First-principles data

Compound	Space group	Case	Theory	Remark	Result	experiment
MnCoGe	P6$_{3}$/mmc	-2.25% [11$\bar{2}$0] uniaxial strain	GGA-PBEsol	-	net magnetic moment μ 0.93 μ_B/atom	unstrained MnCoGe (Ni2In type, P63/mmc): saturation moment per atom = 0.92 μB
NiPt2Cu4	R3m	-	r²SCAN	doubtful: it includes the strain energy of another functional's geometry	formation energy per atom 0.00 eV per atom	-
BaFe2As4O14	C2/c	on the lattice of BaFe2P4O14	HLE17	-	largest local magnetic moment (spin contribution) 4.087 Bohr magnetons	-
C14H12F12I2N2	P-1	at 2 GPa	r²SCAN+D3(BJ)	-	a 4.896 Å; b 9.202 Å; c lattice constant 10.20 Å; density ρ 2.636 g/cm3; average nearest-neighbor distance 1.256 Å; min. I–1NN distance 2.161 Å	C14H12F12I2N2 (P-1): a = 5.241, b = 9.739, c = 10.387 Å (single crystal, 90 K, single-crystal XRD, on the paper's own axes)
C$_{2}$H$_{12}$Ga$_{2}$N$_{2}$	P2$_{1}$/c	at 1 GPa	r²SCAN+D3(BJ)	-	volume 8.7 Å³ per atom	-
MgCdSe$_{2}$	P3m1	-	GGA-PBEsol	doubtful	static dielectric constant 8.8	-
LaLi$_{2}$Au$_{3}$	P4/mmm	-	GGA-PBEsol	-	a 3.328 Å; c lattice constant 9.862 Å; density ρ 11.31 g/cm3; average nearest-neighbor distance 2.811 Å	-
RhPdIn2	Fm-3m	-	HSE	-	bulk modulus B$_{0}$ 150 GPa	-
Ta$_{3}$Ir$_{2}$	P4/mmm	-	SOGGA11	-	formation energy per atom -0.50 eV per atom	-
SrNi$_{2}$SiGe	I4mm	-	PBEsol+SOC	-	electronic DOS in a window of about ±0.2 eV centered on the Fermi energy 0.623 states/eV per atom	-
TlGeBiI$_{6}$	P312	-	HSE	-	calculated smallest direct gap 2.470 eV; reciprocal of the direction-averaged inverse hole effective mass 0.522 mₑ	-
As$_{3}$SeS$_{2}$Cl$_{3}$	R3	-	rVV10	-	calculated band-gap energy 1.22 eV	-
Lu3AlO	Pm-3m	-	MACE-MPA-0 (machine-learned potential)	without LO-TO splitting	highest Γ-point phonon frequency 290 cm⁻¹	-
Kr	Fm$\bar{3}$m	-	SCAN0	-	calculated smallest direct gap 9.782 eV	Kr (solid, Fm-3m): band gap = 11.6 eV (single crystal)
CoIn$_{2}$	Fddd	-1.5% [001] uniaxial strain	HISS	-	electronic DOS in a window of about ±0.4 eV centered on the Fermi energy 0.396 states/eV per atom; strain energy 2.180 meV atom⁻¹; σ (uniaxial, tension positive) -2.679 GPa	-
CuCN	P6mm	-	PET-MAD-S 1.6+D3(BJ) (machine-learned potential)	doubtful: it relaxed to a cell whose proportions differ from the given one's by over 8%	volume 14.4 Å³ per atom	-
ZrNiSi	Pnma	-	MACE-MPA-0 (machine-learned potential)	-	formation energy per atom -0.91 eV per atom	-
Cu2ZnGeTe4	I-4	+0.5% uniaxial strain along [001]	HSE	-	calculated smallest direct gap 0.732 eV	-
Al$_{2}$ZrO$_{5}$	Cmcm	-	r²SCAN	-	volume 11.1 Å³ per atom	-
CdZrN$_{2}$	I4$_{1}$/amd	-	r²SCAN	-	min. optical phonon freq. at Γ (imag. as negative) -51.31 cm⁻¹	-
BaCaSeTe	R3m	-	PET-MAD-S 1.6 (machine-learned potential)	-	volume 34.3 Å³ per atom	-
CaMnO$_{3}$	Cmcm	-	GGA-PBEsol	doubtful	reciprocal of the direction-averaged inverse hole effective mass 3.259 mₑ	-
SnGeSe$_{4}$	P$\bar{4}$2c	-	vdW-DF2	-	median energy of optical transitions 4.036 eV	-
Ti$_{4}$MnSe$_{8}$	R$\bar{3}$m	-	HSEsol	-	largest local magnetic moment (spin contribution) 4.376 Bohr magnetons	-